DFT results

Cs₂FeAuCl₆ [#139] was studied in r2SCAN+rVV10, where its cell volume per atom equals 27.1 Å3/atom.
Within r2SCAN+rVV10, Ag₂SnTe₃ [#164] is found to have a formation enthalpy of -0.12 eV per atom.
Within G₀W₀@r2SCAN (with r2SCAN's spin-orbit coupling added), Cs₂Li₄Te₂Se [#139] is found to have a smallest direct bandgap in single-shot GW (G₀W₀) with spin–orbit effects of 3.82 eV and a calculated G0W0+SOC direct–fundamental gap difference of 0.04 eV.
TiV₂Cl₆ [#12] was studied in r2SCAN+rVV10, where its formation enthalpy equals -1.80 eV per atom.
Li₈SnSi [#166] was studied in derived from the RPA on formation and cohesion (on PBEsol's orbitals), where its RPA formation energy per Li atom equals -0.37 eV.
Within DFT-r2SCAN, CaWO4 [I41/amd] is found to have a density of 5.30 g/cm^3, a signed distance to the hull of all other phases (positive above) of 55 meV atom⁻¹ and a cohesion energy of 6.39 eV per atom. Measurements on CaWO4 (scheelite, I41/a) find a density of 6.1 g/cm³ (single crystal).
Na₃Ni₄O₈ [#1] was studied in r2SCAN+U (remark: the magnetic order is undecided), where its site magnetic moment (max.) equals 0.98 μ_B, its magnetisation μ0M equals 0.00 T and its ferromagnetic stabilization energy relative to the lowest competing magnetic order equals -3 meV per magnetic atom.
tantalum digermanide [#139] was studied in DFT-r2SCAN, where its cell volume per atom equals 16.1 Å3/atom. Experiment gives TaGe2 (P6222) a volume of 15.79 Å³/atom (diffraction).